Calculated properties

SCAN run on SnGeSi₂O₈ (Cmmm), -1.6% biaxial strain in the (001) plane finished: calculated minimum direct band gap = 3.034 eV
DFT-LDA run on PbZrO₃ (Amm2) finished: calculated minimum direct band gap = 2.800 eV
DFT (r2SCAN) run on TaMo₇N₈ (P3m1) finished: calculated bandgap energy = 0.00 eV
DFT (r2SCAN) run on PbZnTe₂ (R-3m) finished: unit-cell parameter a = 4.296 Å, c lattice constant = 21.61 Å, D_calc = 7.611 g/cm^3, average distance from each atom to its closest neighbor = 2.994 Å
DFT (PBE) run on PbSrZrSnO₆ (P4/mmm) finished: mean atomic volume = 14.4 Å³ per atom
PET-OMat-S (machine-learned potential) run on TiMoAl4 (Amm2) finished: lowest q = 0 optical phonon frequency ν_opt (minus sign if imaginary) = 172.6 cm-1
DFT (PBEsol) run on FePO₃ (R3m), -1.5% biaxial strain in the (0001) plane finished: mean atomic volume = 12.4 Å³ per atom
optB88-vdW run on Ca₂CdZnO₄ (P4/mmm) finished: mean atomic volume = 12.9 Å³ per atom
SevenNet-0 (machine-learned potential) run on Sn₃GeO₈ (Pmmm) finished: total energy with respect to the Immm-ordered phase = 13.75 meV per atom
DFT (PBEsol) run on BiSbSe3, sheet, +2.25% biaxial strain in its plane finished: average distance from each atom to its closest neighbor = 2.867 Å, vertical distance between the top and bottom atoms = 6.753 Å, shortest Bi nearest-neighbour distance = 2.855 Å, maximum first-shell bond length around bismuth = 3.064 Å
HSE06@PBE run on YTaO4 (P-4m2) finished: calculated bandgap energy = 4.37 eV; vs expt.: YTaO4 (P2/c): optical gap 5.1 eV (at an unstated temperature, from absorption and luminescence, on a powder)
DFT (PBE) run on RbCl (Pm-3m), +1% biaxial strain in the (111) plane finished: calculated minimum direct band gap = 4.814 eV; vs expt.: unstrained RbCl (rocksalt, Fm-3m): band gap 8.2 eV (80 K, direct, Γ15(3/2)-Γ1 interband threshold, optical absorption)